First-principles data

Crystal, Symmetry, Method, Bulk modulus [GPa], observed
Co2TiGe, Fm-3m, r2SCAN, 199, -
V2CoBeB6, Amm2, r2SCAN, 271, -
monoclinic MnMoO(PO4), "C2/c, #15", r2SCAN, 155, -
monoclinic Fe2O3, "Pc, #7", r²SCAN+U, 170, "Fe2O3 (corundum type (alpha), R-3c): bulk modulus 207 GPa (single crystal, single-crystal XRD compression)"
hexagonal antiperovskite Ba3SbN, "P6_3/mmc, #194", r2SCAN, 29, -
LiSi3N4, Cmc21, r2SCAN, 163, -
monoclinic LiPbNdIrO6, "P2_1, #4", r2SCAN, 97, -
tetragonal MoFe3Al6Si2, "P4/mmm, #123", r2SCAN, 143, -
Lu3Fe6Ge2SiC3, Cmcm, r2SCAN, 145, -
G-phase MnAl12, -, r2SCAN, 82, -
triclinic Fe4Ge3O12, "P1, #1", r²SCAN+U, 152, -
Ta4MnC3, P63/mmc, r2SCAN, 220, -
K2Cd4MnO4(ClO4)(OH)8, P-1, r2SCAN, 31, -
Sr3PbS, Cmcm, r2SCAN, 32, -
tetragonal Th3IrO4H5, "P4/mbm, #127", r²SCAN+rVV10, 151, -
tetragonal spinel CoV2O4, -, r²SCAN+U, 187, "CoV2O4 (Fd-3m): bulk modulus 178 GPa (powder, 295 K, synchrotron XRD in a diamond anvil cell)"
Sn3O4, P42/mbc, r²SCAN+rVV10, 69, -
PtHf4N3, P63/mmc, PBEsol, 241, -
rhombohedral Cd3IrO6, "R3, #146", r2SCAN, 135, -
rhombohedral MnF2, "R-3m, #166", r²SCAN+U, 69, "MnF2 (P42/mnm): bulk modulus 88.3 GPa (single crystal, Voigt-Reuss-Hill average of measured single-crystal constants)"
CaFe2O4, P21, r²SCAN+U, 42, CaFe2O4 (Pnma): bulk modulus 181 GPa (synchrotron powder diffraction in a diamond anvil cell)
orthorhombic Al2W3N6, "Cmcm, #63", r2SCAN, 228, -
trigonal Sr2MgHgSn2, "P3m1, #156", r²SCAN+rVV10, 40, -
Mn5As2Te2, P-4m2, r²SCAN+rVV10, 30, -